Calculated properties

Measurements on InSe (R3m) find a formation enthalpy of -0.6115 eV/atom (rhombohedral, 298 K). We ran SevenNet-l3i5+D3(BJ) (machine-learned potential) on InSe [R3m] and found that its formation energy is -0.49 eV atom⁻¹.

We ran LAK on the (010) Zn$_{3}$HgS$_{4}$ surface [Cm] (5.8 Å film) (remark: doubtful: it includes the strain energy of another functional's geometry) and found that its surface energy per unit area is 0.44 J/m2.

We ran DFT-PBEsol on Al$_{4}$GaPSb$_{4}$ [R3m] and found that its lowest zone-centre optic mode frequency (negative when imaginary) is 35.25 1/cm.

When Al$_{3}$Ni$_{2}$Fe [P$\bar{3}$m1] is calculated with DFT-PBEsol, the polycrystalline P-wave velocity is 6.498 km/s, the transverse sound velocity v$_{t}$ of the polycrystalline aggregate is 3.085 km/s and the θ$_{D}$^el is 456.3 K.

When the (100) surface of ZrO2 [Pca21] (10.6 Å film) is calculated with RPBE (remark: doubtful: the cells may differ in a second way, such as a distortion that only some of them made, so their differences needn't come from the stated change), the valence band maximum below the vacuum level is 6.78 eV.

We ran PET-OMAD-S (machine-learned potential) on Al$_{4}$ZnAg$_{2}$Pd [Amm2] and found that its lowest zone-centre optic mode frequency (negative when imaginary) is 27.84 1/cm.

We ran DFT-PBE on the (001) barite-type KO$_{4}$Cl surface (7.4 Å film) and found that its conduction band minimum below the vacuum level is 1.97 eV.

When BiIn$_{2}$Ag$_{3}$O$_{6}$ [C2/m] is calculated with DFT-r2SCAN, the maximum phonon frequency at Γ (simulation cell) is 586.5 1/cm.

When Al$_{4}$GaInAs$_{6}$ [C222] is calculated with DFT-r2SCAN (remark: doubtful: it includes the strain energy of another functional's geometry), the formation energy is -0.56 eV atom⁻¹.

Experiment gives BaPb (Cmcm) a = 5.29, b = 12.6, c = 4.78 Å (on the paper's own axes). We ran DFT-PBE on BaPb [Cmcm] and found that its lattice constant a is 5.384 Å, its lattice constant b is 12.87 Å, its cell length c is 4.895 Å, its crystal density is 6.745 g/cm^3, its average nearest-neighbor distance ⟨d$_{NN}$⟩ is 3.438 Å and its minimum interatomic distance is 3.171 Å.

We ran DFT-r2SCAN on a neutral O interstitial ($\mathrm{O_{i}}$) in TiZrSi$_{4}$ [P2/c] (36-atom cell, from the pure elements) (remark: doubtful: it includes the strain energy of another functional's geometry) and found that its E$_{f}$ is -1.43 eV.

When Ti12In2GaSn [P-6m2] is calculated with DFT-r2SCAN, the calculated energy band gap is 0.00 eV.

When a two-dimensional structure of TiCdBr$_{5}$Cl is calculated with DFT-PBE, the calculated energy band gap is 1.49 eV.

We ran DFT-PBEsol on the (111) HgPt$_{3}$ surface [Pm$\bar{3}$m] (11.5 Å film) and found that its density of states within about 0.2 eV of the Fermi energy is 1.013 states/eV per atom.

We ran DFT-PBE on the (11-20) surface of Cu2TeSe [P-6m2] (10.1 Å film) and found that its electron work function is 5.03 eV.

When Sc3SN2 [Immm] is calculated with MACE-MPA-0 (machine-learned potential), the polycrystalline shear modulus in the Voigt-Reuss-Hill approximation is 104.7 GPa, the Young's modulus (Voigt–Reuss–Hill average) is 253.0 GPa, the maximum phonon frequency at Γ (simulation cell) is 477.7 1/cm, the mixing enthalpy with respect to Fm$\bar{3}$m ScS and Fm$\bar{3}$m ScN is 91.65 meV/atom, the isotropic Poisson ratio (VRH) is 0.208 and the polycrystalline P-wave velocity is 8.365 km/s.